Computed values

crystal, symmetry, system, method, remark, result, measured
Cl4 Cu1 Ga1, No. 112, -, PBE, -, E_form -0.95 eV atom⁻¹, -
hematite (Fe2O3), -, -, "r2SCAN+U fit to orders, Monte Carlo", -, Néel point from a spin-model fit to magnetic orders 785 K, "Néel temperature 958 K (α, canted antiferromagnet)"
As2 Ir2 K1, No. 139, -, r2SCAN+rVV10, -, V/N 21.1 A^3/atom, -
Br1 F5 Ir1 K2, No. 63, -, r2SCAN, the magnetic order is undecided, maximum atomic magnetic moment μ_max 0.30 μ_B; saturation magnetisation μ_0M_s 0.00 T; spin polarization ratio at the Fermi energy (absolute value) 0.0 %; energy gain of the FM state over the most stable alternative spin configuration -1 meV per magnetic atom, -
H1 N1 Th1, No. 62, -, r2SCANh, -, calculated minimum vertical gap between the valence and conduction bands 3.49 eV; crystal density 9.15 g/cm³; ΔE vs. competing phases 16 meV/atom, -
Eu2 Rh1 Ru1 Si2, No. 115, -, PBE, -, crystal density 7.51 g/cm³; ΔE vs. competing phases -17 meV/atom; E_coh per atom 5.03 eV atom⁻¹; DOS at the Fermi level 0.81 per eV per atom, -
I12 Si1 Zr6, No. 148, -, r2SCAN+rVV10, -, magnetic moment per atom 0.00 Bohr magnetons per atom, -
Ba2 Bi2 Cd2 Te1, No. 166, -, PBE, -, crystal density 6.52 g/cm³; E_coh per atom 2.65 eV atom⁻¹; DOS at the Fermi level 0.05 per eV per atom, -
Bi1 La1 Mn2 O6, No. 5, -, r2SCAN, -, magnetic moment per atom 0.80 Bohr magnetons per atom, -
Cu3 O2 Rb1, No. 164, -, PBE, -, magnetic moment per atom 0.00 Bohr magnetons per atom, -
Ag1 Cs2 Cu1 F6, No. 139, -, r2SCAN, -, E_form -2.24 eV atom⁻¹, -
Be4 Fe1 Lu1, No. 187, non-spin-polarized, r2SCAN, -, V/N 11.5 A^3/atom, -
spinel ZnSc2S4, -, -, HSE06, -, magnetic moment per atom 0.00 Bohr magnetons per atom, -
Al2 Mg1 P2, No. 166, -, r2SCAN, -, E_form -0.56 eV atom⁻¹, -
Cr2 F6 K1, No. 43, "ion: K, by: vacancy, directions: 1", a learned potential (on structures that it relaxed and DFT didn't), -, MLIP energy barrier for potassium migration via the vacancy mechanism 0.78 eV, -
Be2 Pt1, No. 70, compare: mixture, RPBE, -, RPBE equilibrium volume 10.71 A^3/atom; RPBE formation energy -0.621 eV atom⁻¹, -
Al1 Hf2 Mn3, No. 194, -, r2SCAN, -, E_form -0.29 eV atom⁻¹, -
Ge1 Li4 O5, No. 4, -, r2SCAN, -, V/N 10.2 A^3/atom, -
Be1 Ga1 Ni3 Sc1, No. 160, -, r2SCAN, -, crystal density 6.88 g/cm³; ΔE vs. competing phases 44 meV/atom; E_coh per atom 4.60 eV atom⁻¹; DOS at the Fermi level 0.35 per eV per atom, -
vacancy-ordered double perovskite Cs2TeBr6, -, -, the RPA on the volume (on PBEsol's orbitals), -, V_RPA 35.79 A^3/atom, volume 35.71 Å³/atom (diffraction)
CaCu2S2, I41/amd, compare: structure, PBE against the same structure, -, PBE energy relative to the lower-energy structure reported in the trial 30 meV/atom, -
Ce1 Fe2 P2, No. 139, -, r2SCAN+rVV10, the magnetic order is undecided, magnetic moment per atom 0.05 Bohr magnetons per atom, -
Al2 S5 Zn2, No. 166, -, r2SCAN+rVV10, -, shear modulus μ 26.1 GPa; Young's modulus 66.2 GPa, -
paramontroseite VO2, No. 62, -, "r2SCAN+U fit to orders, Monte Carlo", -, Curie temperature from exchange parameters fitted to energies of magnetic configurations 97 K, -